- MnPd2Pb (space group Fm-3m), -1.2% biaxial strain in the (001) plane: r²SCAN near-Fermi-level density of states (DOS, window half-width ≈ 0.2 eV) 0.439 states/eV per atom, ⟨v_F⟩ 7.260 10⁵ m/s, degree of spin polarisation around E_F 0.98 %, maximum atom-resolved spin moment 4.375 μ_B, E(ε) − E(0) 0.059 meV per atom, mean in-plane stress σ_∥ (positive = tensile) -0.206 GPa
- W10CuAg (space group Immm): LDA (remark: doubtful: it includes the strain energy of another functional's geometry) formation energy 0.4 eV atom⁻¹
- AlBiO3 (space group C2/m): SevenNet-0 (machine-learned potential) lowest zone-center optical phonon frequency (negative if imaginary) 66.06 cm⁻¹
- TaNb2Si3C6 (space group P3m1), keeping the TaTi2Si3C6 lattice: HSE06 calculated E_g 0.0 eV
- Zr3S5Te (space group P3m1), at p = 1.5 GPa: r2SCAN+D3(BJ) volume per atom 23 Å³ per atom
- LaPrSc2Pt4Zn2 (space group C222): HSE06 net spin moment 0.2 Bohr magnetons per atom
- TiAl3N4 (space group Pm-3m): PBEsol near-Fermi-level density of states (DOS, window half-width ≈ 0.4 eV) 0.170 states/eV per atom, Hill-averaged shear modulus G_H 202.9 GPa, Hill Young's modulus E_H 485.3 GPa, ω_max(Γ) of the simulation cell 668.8 cm⁻¹, ΔE_mix vs. Fm-3m AlN and Fm-3m TiN 153.0 meV per atom, polycrystalline Poisson's ratio ν (Hill average) 0.196
- Na3MnH6 (space group R-3), -2.4% (11-20) biaxial strain: PBEsol maximum atom-resolved spin moment 1.671 μ_B, E(ε) − E(0) 2.496 meV per atom, mean in-plane stress σ_∥ (positive = tensile) -1.632 GPa
- rutile GeO2, [110] axis strained uniaxially by -1%: PET-OMat-S (machine-learned potential) volume per atom 10 Å³ per atom [experiment: unstrained GeO2 (P42/mnm): volume = 9.26 Å³/atom (diffraction)]
- Ba6SnGeO2 (space group Fm-3m): PBEsol formation energy -1.4 eV atom⁻¹
- RaPbSe2 (space group R-3m): PBEsol lowest zone-center optical phonon frequency (negative if imaginary) 40.41 cm⁻¹, ε_∞ (isotropic average) 8.822, long-wavelength refractive index n_∞ averaged over polarisation directions 2.970
- Cd4SeSPo2 (space group I-4): PET-MAD-S 1.6 (machine-learned potential) volume per atom 32 Å³ per atom
- MoTiSiGe3 (space group C2): PET-MAD-S 1.6 (machine-learned potential) bulk modulus B_0 148 GPa
- ScHf2Pt3 (space group P4/mmm): PET-OMAD-S (machine-learned potential) volume per atom 18 Å³ per atom
- Cd2YPO6 (space group R-3): MACE-MPA-0 (machine-learned potential) (remark: without LO-TO splitting) highest phonon wavenumber at q = 0 (without LO–TO splitting) 733 cm⁻¹
- AuPbBi (space group F-43m): WC (remark: doubtful) near-Fermi-level density of states (DOS, window half-width ≈ 0.4 eV) 0.394 states/eV per atom
- Bi4S4ICl3 (space group P3m1): HSE06+D3(BJ) Hill-averaged shear modulus G_H 13.68 GPa, Hill Young's modulus E_H 34.95 GPa, C11 66.95 GPa, C12 22.43 GPa, C13 14.25 GPa, C33 26.87 GPa
- Ga3AlBAs5 (space group R3m): r²SCAN (remark: doubtful: the gap is so narrow that the bands may be inverted) electron effective mass 0.09 m₀
- BaAu2SnS2Se2 (space group C2): PBEsol (remark: without LO-TO splitting) highest phonon wavenumber at q = 0 (without LO–TO splitting) 319 cm⁻¹
- NbSiSb (space group P4/nmm): optB88-vdW near-Fermi-level density of states (DOS, window half-width ≈ 0.2 eV) 0.213 states/eV per atom
- TiFeNiAl (space group F-43m), +3% (001) biaxial strain: r²SCAN lowest zone-center optical phonon frequency (negative if imaginary) 197.2 cm⁻¹
- MgHg2Pb2S5 (space group Imm2): PBEsol+D3(BJ) electron effective mass 1.33 m₀
- HfPt3S8 (space group P-3m1): MVS calculated E_g (direct) 1.497 eV
- Ta2Co (space group I4/mcm): r²SCAN (remark: without LO-TO splitting) highest phonon wavenumber at q = 0 (without LO–TO splitting) 327 cm⁻¹
- Ti4Pd (space group I4/mmm): r²SCAN near-Fermi-level density of states (DOS, window half-width ≈ 0.2 eV) 1.278 states/eV per atom
- Mg6Ag2Pd (space group P-3m1): PBEsol formation energy -0.3 eV atom⁻¹
- Pb3Nb2O8 (space group R-3m): MACE-MPA-0 (machine-learned potential) (remark: without LO-TO splitting) highest phonon wavenumber at q = 0 (without LO–TO splitting) 816 cm⁻¹
- Ca2MgPAs (space group Cmc21), (010) in-plane biaxial strain of +2.4%, no out-of-plane cell relaxation: r²SCAN average nearest-neighbor distance 2.738 angstrom, shortest Mg–X distance (X in the first shell) 2.561 angstrom, longest Mg–X distance (X = first-shell neighbor) 2.758 angstrom
- wurtzite BP, [0001] axis strained uniaxially by -1.6%: HSE06 calculated E_g (direct) 3.557 eV [experiment: BP (F-43m): smallest direct gap = 4.25 eV (film, photo- and electroreflectance)]
- Ba2SrS3 (space group P-3m1): r²SCAN volume per atom 31 Å³ per atom
- SiTiN2O (space group I4mm): SevenNet-0 (machine-learned potential) volume per atom 13 Å³ per atom
- GaAl4As2P3 (space group I-4m2): TM formation energy -0.5 eV atom⁻¹